formula, symmetry, observed, method, volume per atom [A^3/atom]
TiNbNi2Al4, Pmm2, -, hybrid DFT (HSE06), 14.3
Mg4RhCd2Ag, R-3m, -, SevenNet-0 (machine-learned potential), 18.8
C8H6N2O2S4, P-1, "volume = 12.81 Å³/atom (298 K, diffraction)", rVV10, 12.2
TiV5, Cmmm, -, hybrid DFT (HSE06), 13.7